DFT results

When szomolnokite (FeSO4·H2O) is calculated with B3LYP, the unit cell dimension a is 7.025 Å, the b-axis length is 7.804 Å, the unit-cell edge length c is 7.788 Å and the angle between the a and c axes is 115.14 deg. Measurements on it find a = 7.086, b = 7.554, c = 7.78 Å (monoclinic kieserite type (alpha), single crystal, 293 K, C2/c setting, single-crystal XRD, on the paper's own axes). When WZnBa2O6 (Fm-3m, #225) is calculated with revTPSS, the unit cell dimension a is 8.125 Å. Experiment gives WZnBa2O6 (Fm-3m) a = 8.116 Å. We ran BLYP on NaCl-type PrAs and found that its unit cell dimension a is 6.195 Å. In experiments on PrAs (Fm-3m), a = 6 Å (NaCl type (B1)). When CrB-type YSi is calculated with r2SCAN+D4, the unit cell dimension a is 4.274 Å, the b-axis length is 10.531 Å and the unit-cell edge length c is 3.830 Å. In the lab, it shows a = 4.25, c = 3.83 Å (on the paper's own axes).